| Formula | Space group | Case | Method | Remark | Result | experimental value |
|---|---|---|---|---|---|---|
| SnCuO2 | P4mm, #99 | - | PBE+D3(BJ) | - | atomic volume 15.4 Å3/atom | - |
| Ta2CuAgO6 | R32, #155 | +1% [0001] uniaxial strain | DFT (PBEsol) | - | strain energy per atom 0.544 meV atom⁻¹; uniaxial stress (+ tensile, − compressive) 1.687 GPa | - |
| Pb3C2Ge | Cm, #8 | - | PBE+D3 | - | formation energy from the elements 1.20 eV per atom | - |
| Sc5In2N7 | I4/mmm | -1.5% uniaxial strain along [001] | DFT (PBE) | - | strain energy per atom 2.337 meV atom⁻¹; uniaxial stress (+ tensile, − compressive) -4.106 GPa | - |
| Sb8Se6Te5S | - | two-dimensional crystal, isotropic in-plane strain of +2% | DFT-LDA | doubtful | ionization potential (IP) 4.81 eV | - |
| Ge5Sn7 | Pmm2 | - | DFT (PBEsol) | - | mean density of states in a window of roughly ±0.4 eV centred on EF 0.110 states/eV per atom | - |
| Sn3Ge3N8 | R-3m, #166 | - | PBE+D3(BJ) | doubtful: it includes the strain energy of another functional's geometry | formation energy from the elements 0.04 eV per atom | - |
| AuYH4 | Cmmm | at 4.5 GPa | PBE+D3(BJ) | - | lattice constant a 4.579 Å; lattice parameter b 6.160 Å; unit cell dimension c 4.226 Å; density ρ 8.078 g/cm^3; ⟨dNN⟩ 1.702 Å | - |
| Zr2Ti2NbN5 | Immm | +3% biaxial strain in the (100) plane | MACE-MPA-0 (machine-learned potential) | - | atomic volume 11.4 Å3/atom | - |
| ZnTi3 | Pmm2, #25 | - | PET-OMat-S (machine-learned potential) | - | Hill shear modulus 22.35 GPa; VRH Young's modulus 62.44 GPa; νH 0.397; longitudinal sound velocity vl (polycrystalline) 4.979 km/s; speed of sound (shear waves, polycrystal) 2.060 km/s; elastic-constant Debye temperature TD 272.8 K | - |
| HgCd3Te4 | P-43m, #215 | - | DFT (PBEsol) | - | atomic volume 34.0 Å3/atom | - |
| MoWS2Te2 | - | two-dimensional crystal, isotropic in-plane strain of +1.2% | DFT (PBEsol) | - | reciprocal of the direction-averaged inverse hole effective mass 0.528 m_e; strain energy per atom 3.329 meV atom⁻¹; mean normal membrane stress (tension positive) 1.512 N/m | - |
| tetragonal BaFe2As2 | I4/mmm | +2% biaxial strain in the (001) plane | MS2 | - | mean density of states in a window of roughly ±0.2 eV centred on EF 0.571 states/eV per atom; strain energy per atom 4.717 meV atom⁻¹; mean in-plane stress (negative in compression) 2.122 GPa | - |
| SnSi11 | R3, #146 | (0001) biaxial strain, ε = +1.5% | DFT (PBEsol) | - | computed bandgap energy 0.25 eV | - |
| Re | P63/mmc | - | DFT (PBEsol) | - | mean density of states in a window of roughly ±0.2 eV centred on EF 0.704 states/eV per atom; average Fermi velocity 5.417 10⁵ m/s | - |
| Cd2K2PSb | P3m1, #156 | - | PET-MAD-S 1.6 (machine-learned potential) | without LO-TO splitting | ω_max(Γ) 191 cm^-1 | - |
| BaCsSb4 | Pm, #6 | (100) biaxial strain, ε = -0.5% | PBE+D3 | - | mean density of states in a window of roughly ±0.2 eV centred on EF 0.292 states/eV per atom | - |
| SiO2 | Ima2, #46 | +2% [100] uniaxial strain, lateral dimensions fixed | optB88-vdW | - | computed smallest direct gap 6.375 eV | unstrained SiO2 (P42/mnm): optical gap = 8.75 eV (single crystal, 290 K, optical absorption threshold) |
| Mn2SO4F2 | C2/c, #15 | - | PBE+U | - | atomic volume 11.1 Å3/atom | - |
| AuCoSe2 | Amm2 | - | SevenNet-0 (machine-learned potential) | doubtful: it relaxed to a cell whose proportions differ from the given one's by over 8% | atomic volume 22.0 Å3/atom | - |
| LaBa2SbO6 | R-3, #148 | (0001) biaxial strain, ε = +1% | PET-OMat-S (machine-learned potential) | - | lowest q = 0 optical phonon frequency ν_opt (minus sign if imaginary) 50.08 cm^-1 | - |
| Sn2InAu2Ag3 | Pm, #6 | -2.4% [001] uniaxial strain | r2SCAN meta-GGA | - | distance from silver to the furthest atom in its first coordination sphere 3.341 Å; mean lateral strain ε_lat 0.983 % | - |
| Ag3NO4 | P-43n, #218 | - | r2SCAN meta-GGA | without LO-TO splitting | ω_max(Γ) 850 cm^-1 | - |
| Ga2In4P3As3 | Cm, #8 | (001) biaxial strain, ε = +3% | DFT-LDA | - | lattice constant a 18.42 Å; lattice parameter b 4.211 Å; unit cell dimension c 8.053 Å; density ρ 5.015 g/cm^3; ⟨dNN⟩ 2.492 Å; distance from arsenic to the closest atom in its first coordination shell 2.467 Å | - |
| AlIn2Sc3N6 | P3m1, #156 | (0001) biaxial strain, ε = +0.75% | CHGNet 0.3.0+D3(BJ) (machine-learned potential) | - | strain energy per atom 1.184 meV atom⁻¹; mean in-plane stress (negative in compression) 2.234 GPa | - |
| K2HgO2 | I4/mmm | -3% biaxial strain in the (110) plane | CHGNet 0.3.0 (machine-learned potential) | - | atomic volume 21.9 Å3/atom | unstrained K2HgO2 (I4/mmm): volume = 21.47 Å³/atom (diffraction) |
| Zn2CdMg3O6 | P3m1, #156 | +1% [11-20] uniaxial strain, lateral dimensions fixed | DFT (PBE) | - | CBM effective mass 0.28 m_e | - |
| AgCuCl2 | P4/mmm, #123 | - | MACE-MPA-0+D3(BJ) (machine-learned potential) | - | Hill shear modulus 7.74 GPa; VRH Young's modulus 22.18 GPa; elastic modulus C11 64.13 GPa; elastic modulus C12 47.34 GPa; elastic modulus C13 51.77 GPa; elastic modulus C33 67.67 GPa | - |
| C3GeSi6 | R3m, #160 | - | DFT (PBE) | - | atomic volume 14.4 Å3/atom | - |
| GaInPAs | P-4m2, #115 | (001) biaxial strain, ε = -0.75% | PET-MAD-S 1.6 (machine-learned potential) | - | atomic volume 24.0 Å3/atom | - |
| Zn2As2O7 | C2/m, #12 | (100) biaxial strain, ε = +1% | PET-OMat-S+D3(BJ) (machine-learned potential) | - | atomic volume 12.3 Å3/atom | unstrained Zn2As2O7 (C2/c): volume = 12.13 Å³/atom (240 K, diffraction) |
| Bi4Te3Se3 | - | two-dimensional crystal, isotropic in-plane strain of +2.25% | WC | - | CBM effective mass 0.09 m_e | - |